NH2TeF5 (P21): calculated and measured properties

### Volume
| source | value | notes |
|---|---|---|
| r²SCAN+D3(BJ) | 11.65 Å³/atom | calculated |
| r²SCAN+D4 | 12.09 Å³/atom | calculated |
| rev-vdW-DF2 | 12.19 Å³/atom | calculated |
| PET-OMAD-S+D3(BJ) (machine-learned potential) | 12.67 Å³/atom | calculated |
| r²SCAN+rVV10 | 11.72 Å³/atom | calculated |
| DFT-LDA | 10.67 Å³/atom | calculated |
| experiment | 12.69 Å³/atom | 160 K, diffraction |